First-principles data

PET-OMat-S (machine-learned potential) run on N₃NbTaV (P-6m2), P-6m2 site ordering, fraction of unlike pairs = 0% finished: mean atomic volume = 10.3 Å^3/atom
DFT-PBE run on Al₆N₈SiZn (Pm), (010) biaxial strain, ε = -1.5% finished: mean atomic volume = 10.4 Å^3/atom
r²SCAN+D4 run on Mg3ZnO4 (Pm-3m) finished: mean atomic volume = 9.3 Å^3/atom
WC run on chalcopyrite ZnGeP2 (I-42d), +0.5% uniaxial strain along [001] finished: mean atomic volume = 19.8 Å^3/atom [expt.: unstrained ZnGeP2 (I-42d): volume 20.05 Å³/atom (diffraction)]
PBE+D3(BJ) run on CNa₂SeZn₂ (P4mm), under uniaxial strain of +3% in the [110] direction finished: mean atomic volume = 16.9 Å^3/atom
EAM (force field) run on PtPdNi2 (C2/m) finished: mean atomic volume = 12.8 Å^3/atom
PBE+D3 run on B₆InSb₇ (Fmm2) finished: mean atomic volume = 24.0 Å^3/atom
DFT-PBE run on GaN (gallium mononitride), (0001) biaxial strain, ε = +1.2% finished: mean atomic volume = 12.0 Å^3/atom [expt.: unstrained GaN (P63mc): volume 11.52 Å³/atom (diffraction)]
DFT-PBEsol run on KAlRu2O6 (Imm2) finished: mean atomic volume = 10.7 Å^3/atom
CHGNet 0.3.0 (machine-learned potential) run on C₂NbSi (P3m1), under uniaxial strain of +1.5% in the [1-100] direction finished: mean atomic volume = 12.3 Å^3/atom
PET-MAD-S 1.6+D3(BJ) (machine-learned potential) run on monoclinic HfO2 (P21/c), -1.5% biaxial strain in the (001) plane finished: mean atomic volume = 11.3 Å^3/atom [expt.: unstrained HfO2 (P21/c): volume 11.53 Å³/atom (diffraction)]
SevenNet-0 (machine-learned potential) run on CuNi (P4/nmm) finished: mean atomic volume = 11.4 Å^3/atom